rhombohedral Ti₄MoC₅ (R3̄m, no. 166) / SCAN / density of states within about 0.2 eV of the Fermi level 0.225 states/eV per atom
monoclinic In₄ISe₂S (Cm, no. 8), at 2 GPa / LDA (VWN) / density of states within about 0.2 eV of the Fermi level 0.431 states/eV per atom
Pb2RuTaO6 (Fm-3m), at 4 GPa / DFT-r2SCAN / density of states within about 0.2 eV of the Fermi level 0.280 states/eV per atom / spin polarisation near the Fermi level -99.41 % / largest spin moment on one atom 0.782 μB
tetragonal Pb₂SnRuO₆ (P4/mmm, no. 123) / WC (remark: doubtful) / density of states within about 0.2 eV of the Fermi level 0.356 states/eV per atom / largest spin moment on one atom 0.782 μB
tetragonal CrMoC₂ (P4/mmm, no. 123) / LAK / density of states within about 0.2 eV of the Fermi level 0.334 states/eV per atom / mean Fermi velocity 5.106 10⁵ m/s / spin polarisation near the Fermi level -13.94 % / largest spin moment on one atom 2.439 μB
hexagonal MnAuP (P6̄2m, no. 189) / rev-vdW-DF2 / density of states within about 0.2 eV of the Fermi level 0.845 states/eV per atom / spin polarisation near the Fermi level -31.41 % / largest spin moment on one atom 3.687 μB
orthorhombic YRe₂SiC (Cmcm, no. 63), -1.5% uniaxial strain along [100] / revPBE / density of states within about 0.2 eV of the Fermi level 0.460 states/eV per atom
cubic Li₂PdGa (F4̄3m, no. 216) / DFT-PBE / density of states within about 0.2 eV of the Fermi level 0.371 states/eV per atom / mean Fermi velocity 8.413 10⁵ m/s
tetragonal CaPbRu₂O₆ (I4̄2m, no. 121) / DFT-PBE / density of states within about 0.2 eV of the Fermi level 0.569 states/eV per atom / spin polarisation near the Fermi level -39.00 % / largest spin moment on one atom 1.186 μB
tetragonal InSnTe₂ (P4/mmm, no. 123), +1% biaxial strain in the (001) plane, other dimensions held / DFT (LDA) / density of states within about 0.2 eV of the Fermi level 0.417 states/eV per atom / mean Fermi velocity 6.155 10⁵ m/s / energy relative to the unstrained cell 1.995 meV/atom / mean in-plane stress, positive in tension 1.184 GPa
rock-salt lanthanum monoselenide / MS2 / density of states within about 0.2 eV of the Fermi level 0.580 states/eV per atom / mean Fermi velocity 7.122 10⁵ m/s
layered lithium nickelate (R3̄m, no. 166), +0.75% biaxial strain in the (0001) plane / PW91 (remark: doubtful: the average over energy may be far from the value at the Fermi level itself, and can even change the other way) / density of states within about 0.2 eV of the Fermi level 0.598 states/eV per atom
trigonal Ge₂InGaTe₅ (P3m1, no. 156) / DFT-PBE / density of states within about 0.2 eV of the Fermi level 0.323 states/eV per atom
B2 ScAg / DFT-PBEsol / density of states within about 0.2 eV of the Fermi level 0.826 states/eV per atom / mean Fermi velocity 4.466 10⁵ m/s / melting point 1517 K [measured: melting point = 1503 K]
tetragonal Fe₃Co₂Ni (P4/mmm, no. 123), +3% uniaxial strain along [001] / DFT (LDA) (remark: doubtful: the average over energy may be far from the value at the Fermi level itself, and can even change the other way) / density of states within about 0.2 eV of the Fermi level 1.207 states/eV per atom / spin polarisation near the Fermi level -73.91 %
TaNb3N4 (Imm2) / DFT-PBEsol / density of states within about 0.2 eV of the Fermi level 0.097 states/eV per atom
LaSi (Cmcm), on the lattice of YbSi / DFT-PBEsol / density of states within about 0.2 eV of the Fermi level 0.734 states/eV per atom / mean Fermi velocity 3.707 10⁵ m/s
MnTi2HfO6 (R3) / DFT-PBEsol (remark: doubtful) / density of states within about 0.2 eV of the Fermi level 0.273 states/eV per atom / spin polarisation near the Fermi level -94.79 % / largest spin moment on one atom 4.089 μB
tetragonal Ta₂RuFe (P4/mmm, no. 123), on the lattice of V2RuFe / DFT-r2SCAN / density of states within about 0.2 eV of the Fermi level 0.583 states/eV per atom / mean Fermi velocity 4.635 10⁵ m/s / spin polarisation near the Fermi level 38.83 % / largest spin moment on one atom 1.466 μB
trigonal TiRhAl (P3m1, no. 156) / DFT-PBE / density of states within about 0.2 eV of the Fermi level 0.949 states/eV per atom / mean Fermi velocity 2.287 10⁵ m/s
WAsBr, sheet / PW91 (remark: doubtful) / density of states within about 0.2 eV of the Fermi level 0.218 states/eV per atom
BaSrRu2O6 (Amm2), +1% biaxial strain in the (010) plane / DFT (LDA) / density of states within about 0.2 eV of the Fermi level 0.626 states/eV per atom
cubic CdSn₃O₄ (Pm3̄m, no. 221) / revPBE / density of states within about 0.2 eV of the Fermi level 0.093 states/eV per atom
orthorhombic Pt₃Cd₃Sn₂ (Pmm2, no. 25) / revPBE / density of states within about 0.2 eV of the Fermi level 0.367 states/eV per atom
RuSi2 (Fm-3m) / DFT-r2SCAN / density of states within about 0.2 eV of the Fermi level 0.701 states/eV per atom / mean Fermi velocity 5.959 10⁵ m/s
α-Ti (P63/mmc) / SCAN / density of states within about 0.2 eV of the Fermi level 0.921 states/eV per atom / mean Fermi velocity 3.133 10⁵ m/s / energy relative to the P6/mmm structure 14.49 meV/atom
tetragonal TaNbRu₂ (P4/mmm, no. 123), +3% biaxial strain in the (100) plane / DFT-PBE / density of states within about 0.2 eV of the Fermi level 0.879 states/eV per atom
tetragonal TaGeSi (I4mm, no. 107) / DFT-PBE / density of states within about 0.2 eV of the Fermi level 0.283 states/eV per atom
SnGe2C (P3m1) / r2SCAN+rVV10 / density of states within about 0.2 eV of the Fermi level 0.394 states/eV per atom / mean Fermi velocity 8.088 10⁵ m/s
trigonal ZrMo₃C₂N₂ (P3̄m1, no. 164), +2% biaxial strain in the (11-20) plane / DFT-r2SCAN / density of states within about 0.2 eV of the Fermi level 0.385 states/eV per atom / energy relative to the unstrained cell 16.15 meV/atom / mean in-plane stress, positive in tension 11.59 GPa
tetragonal Mg₂PdZn (P4/mmm, no. 123) / DFT-PBE / density of states within about 0.2 eV of the Fermi level 0.295 states/eV per atom
trigonal CdHgAsCl (P3m1, no. 156), at 0.5 GPa / MS2 / density of states within about 0.2 eV of the Fermi level 0.139 states/eV per atom